We ran HISS on HfRuGe (space group Cc) and found that its density of states within about 0.4 eV of the Fermi energy is 0.226 states/eV per atom.
When CN2Na2 (space group C2/m, monoclinic) is calculated with r2SCAN meta-GGA, the formation enthalpy is -0.60 eV atom⁻¹.
When the (110) surface of Ta2Mo (space group I4/mmm) (9.1 Å film) is calculated with HSE06 hybrid DFT (remark: doubtful: it includes the strain energy of another functional's geometry), the surface energy per unit area is 2.75 J/m².
When Ca2Pb4SSe3Te2 (space group Pmmm, orthorhombic) is calculated with N12-SX, the median optical excitation energy is 3.581 eV.
We ran r2SCAN meta-GGA on Ag substituting for Cu (site 1 of 2) in Cu3SbSe4 (space group I-42m) (1 in 12) and found that its density of states within about 0.4 eV of the Fermi energy is 0.330 states/eV per atom.
When a neutral As-on-P antisite (site 2 of 4) in In5GaP4As2 (space group P3m1) (36-atom cell, from the pure elements) is calculated with r2SCAN meta-GGA, the energy of formation is 0.00 eV.
We ran GGA-PBEsol on GeNb2Ni2Si(010) surface (space group Pmc2_1, orthorhombic) (thickness t = 14.2 Å) and found that its density of states within about 0.2 eV of the Fermi energy is 0.774 states/eV per atom.
When As2In6NPSb2 (space group Cm, monoclinic) is calculated with DFT-LDA, the computed band-gap energy is 0.00 eV.
When Cd3S2Te(100) surface (space group Imm2, orthorhombic) (thickness t = 8.5 Å) is calculated with Stillinger-Weber (force field), the surface energy per unit area is 0.76 J/m².
When O3PbSi (space group Pm-3m, cubic) is calculated with r2SCAN meta-GGA, the volume per atom is 10.2 A^3/atom. As measured, O3PbSi (P2/c) has a volume of 14.93 Å³/atom (diffraction).
When the point defect Ge_As (site 1 of 2) in As3Ga5InP3 (space group Pmm2, orthorhombic) (sublattice concentration 1/6) is calculated with BEEF-vdW, the substitution energy E_sub is 1.22 eV.
We ran HSE06 hybrid DFT on NbTa4(001) surface (space group I4/m, tetragonal) (thickness t = 8.2 Å) (remark: doubtful: it includes the strain energy of another functional's geometry) and found that its surface energy per unit area is 2.57 J/m².
We ran AM05 on Na2AgP (space group Cmcm) and found that its computed max. energy gap near E_F is 0.693 eV and its computed occupied-unoccupied gap is 0.693 eV.
When a neutral Al vacancy (next to 8 Al, 3 Nb and 1 Ti) in TiNbWAl9 (space group Cm) (36-atom cell) is calculated with GGA-PBEsol, the density of states within about 0.4 eV of the Fermi energy is 0.353 states/eV per atom.
We ran HSE06 hybrid DFT on the point defect Sn_Ga (next to 8 Ga and 4 Mn) in Ga3Mn2 (space group P4/m, tetragonal) (sublattice concentration 1/18) (remark: doubtful) and found that its net spin magnetisation per cell is 44.3 μ_B.
We ran GGA-PBEsol on the point defect Cl_O (3-fold site) in In2O6TiZn (space group R3, rhombohedral) (sublattice concentration 1/24) and found that its computed max. energy gap near E_F is 2.098 eV and its computed occupied-unoccupied gap is 0.000 eV.
We ran r2SCAN meta-GGA on the (11-20) surface of Ru5Ni3 (space group P3m1) (4.0 Å film) (remark: doubtful) and found that its work function φ is 4.25 eV.
We ran r2SCAN meta-GGA on the neutral point defect Zn_Hg (next to 2 S and 2 Te) in Hg2STe3Zn2 (space group Cm, monoclinic) (32-site supercell, all Δμ = 0 relative to the elemental phases) and found that its energy of formation is -0.87 eV.
When a sheet of tetragonal BiClO (space group P4/nmm, tetragonal) (layer number N = 1) is calculated with r²SCAN+D3(BJ), the EA is 4.50 eV.
We ran r2SCAN meta-GGA on the point defect I_S (5-fold site) in CrS4V2 (space group P-1, triclinic) (sublattice concentration 1/16) (remark: doubtful: the cells may be in different spin or electronic states, so their differences needn't come from the stated change) and found that its density of states within about 0.4 eV of the Fermi energy is 0.325 states/eV per atom and its net spin magnetisation per cell is 1.287 μ_B.
We ran r2SCAN meta-GGA on C4GaTi8 (space group I4/m, tetragonal) and found that its density of states within about 0.4 eV of the Fermi energy is 0.552 states/eV per atom.
When the neutral point defect Se_S (next to 3 Ta) in Hf2S2Se4Ta (space group P3m1, trigonal) (cell size N_atoms = 36) is calculated with vdW-DF, the density of states within about 0.4 eV of the Fermi energy is 0.281 states/eV per atom.
When Rb substituting for Cs (8-fold site) in Cs3MnH5 (space group I4/mcm) (1 in 12) is calculated with DFT-LDA (remark: doubtful: it includes the strain energy of another functional's geometry), the substitution energy E_sub is 0.15 eV.
We ran GGA-PBEsol on the point defect Fe_Ru in La2Ni3RuSi4 (space group P-4m2, tetragonal) (sublattice concentration 1/4) and found that its substitution energy E_sub is 0.64 eV.
We ran AM05 on Mo2O6V(001) surface (space group P4_2/mnm, tetragonal) (thickness t = 16.6 Å) (remark: doubtful: the cell's symmetry or starting geometry may have kept it from a lower structure) and found that its work function φ is 4.31 eV.
We ran DFT-LDA on Ag2InZn(100) surface (space group I4/mmm, tetragonal) (thickness t = 4.1 Å) (remark: doubtful: it includes the strain energy of another functional's geometry) and found that its surface energy per unit area is 0.96 J/m².
When Br5Cs2FRe(100) surface (space group I4mm, tetragonal) (thickness t = 7.5 Å) is calculated with r2SCAN meta-GGA (remark: not the ground state), the IP is 5.90 eV.
We ran HSE06 hybrid DFT on Al11Re4 (space group P-1, triclinic) and found that its density of states within about 0.4 eV of the Fermi energy is 0.169 states/eV per atom.
We ran r2SCAN meta-GGA on Cu2Pt3W(101) surface (space group P4/mmm, tetragonal) (thickness t = 10.7 Å) and found that its surface energy per unit area is 2.14 J/m².
We ran SevenNet-0 (machine-learned potential) on H4Mg2Pt (space group Fmmm, orthorhombic) (remark: doubtful: it relaxed to a cell whose proportions differ from the given one's by over 8%) and found that its volume per atom is 9.0 A^3/atom.
We ran r²SCAN+D3(BJ) on the neutral point defect Te_Se (site 2 of 5) in Ga4In4Se5Te3 (space group Pm, monoclinic) (32-site supercell, all Δμ = 0 relative to the elemental phases) and found that its energy of formation is 0.49 eV.
When Ni2SnTi2(100) surface (space group P4_2/mnm, tetragonal) (thickness t = 10.1 Å) is calculated with HSE06 hybrid DFT, the work function φ is 3.73 eV.